First-principles data

cubic K4PdPu3O12 (Im-3m) was studied in r2SCAN+U, where its volume equals 14.8 Å³ per atom.
Within DFT (r2SCAN), tetragonal MgZrIn2 (P4/mmm) is found to have a volume of 21.4 Å³ per atom.
When Ti5Sb3 (Pnma) is measured, the volume is 19.00 Å³/atom (diffraction). Within DFT (r2SCAN), Ti5Sb3 (P63/mcm) is found to have a volume of 19.0 Å³ per atom.
Cs2CeAg2Se4 (C2/m) was studied in r2SCAN+rVV10, where its volume equals 29.7 Å³ per atom.
Na2CeNpCl8 (P-1) was studied in r2SCAN+U, where its volume equals 29.6 Å³ per atom.
Within r2SCAN+rVV10, orthorhombic Rb6Pd3Br4Cl8 (Amm2) is found to have a volume of 32.6 Å³ per atom.
Within DFT (r2SCAN), orthorhombic Ir5PdAl6 (Cmmm) is found to have a volume of 13.6 Å³ per atom.
trigonal ZrTeSe (P3m1) was studied in r2SCAN+rVV10, where its volume equals 28.4 Å³ per atom.
Within DFT (r2SCAN), Sr3Ca2Al5Sn (P-6m2) is found to have a volume of 27.6 Å³ per atom.
tetragonal ordered IrIn0.2Ga0.8 (P4/mmm) was studied in DFT (r2SCAN), where its volume equals 14.4 Å³ per atom.
rhombohedral Li2BaAl2Ge2 (R-3m) was studied in DFT (r2SCAN), where its volume equals 20.8 Å³ per atom.
monoclinic NaLiHfTe3 (P2_1/m) was studied in r2SCAN+rVV10, where its volume equals 28.0 Å³ per atom.
Li4DySc3Se8 (R-3m) was studied in DFT (r2SCAN), where its volume equals 21.3 Å³ per atom.
Within DFT (r2SCAN), tetragonal Ba2Zn7In (P-4m2) is found to have a volume of 22.8 Å³ per atom.
hexagonal Ca3PdIn3Ge2 (P-62m) was studied in DFT (r2SCAN), where its volume equals 23.0 Å³ per atom.
HfPdGa5 (P4/mmm) was studied in DFT (r2SCAN), where its volume equals 17.1 Å³ per atom.